PBEsol gives AuS (Fm-3m) a computed band-gap energy of 0.00 eV.
HSE06 predicts that ZnCdB₄H₁₆ (Cmm2, no. 35) has a computed band-gap energy of 5.02 eV.
HSE06@PBE predicts that ordered GaSb₀.₅As₀.₅ (P-4m2, no. 115) (+2.25% shear deformation between [100] and [001]) has a computed band-gap energy of 0.79 eV. In the lab, unstrained GaSb0.5As0.5 (alloy, F-43m) shows a band gap of 0.81 eV.
HSE06 predicts that Cs₂Zn₃ZrF₁₂ (R-3m, no. 166) (biaxial ε_∥ = +1.2%, (0001) plane) has a computed band-gap energy of 6.02 eV.
HSE06 gives CuAu-ordered Al₀.₅Ga₀.₅As (+0.5% [100] uniaxial strain) a computed band-gap energy of 1.91 eV.
HSE06@PBE gives alpha-Si₃N₄ (biaxial ε_∥ = +1.6%, (10-10) plane) a computed band-gap energy of 6.12 eV. When unstrained Si3N4 (P31c) is measured, the optical gap is 5.6 eV (powder, diffuse reflectance edge).
r2SCAN+rVV10 predicts that VMoC (I-4m2, no. 119) has a computed band-gap energy of 0.00 eV. In experiments on VMoC (hexagonal), the band gap is 0 eV (a metal, no gap).
HSEsol predicts that rhombohedral BaTiO₃ (R3m, no. 160) (at a pressure of 4 GPa) has a computed band-gap energy of 3.72 eV. As measured, BaTiO3 (tetragonal, P4mm) at ambient pressure has a band gap of 3.3 eV.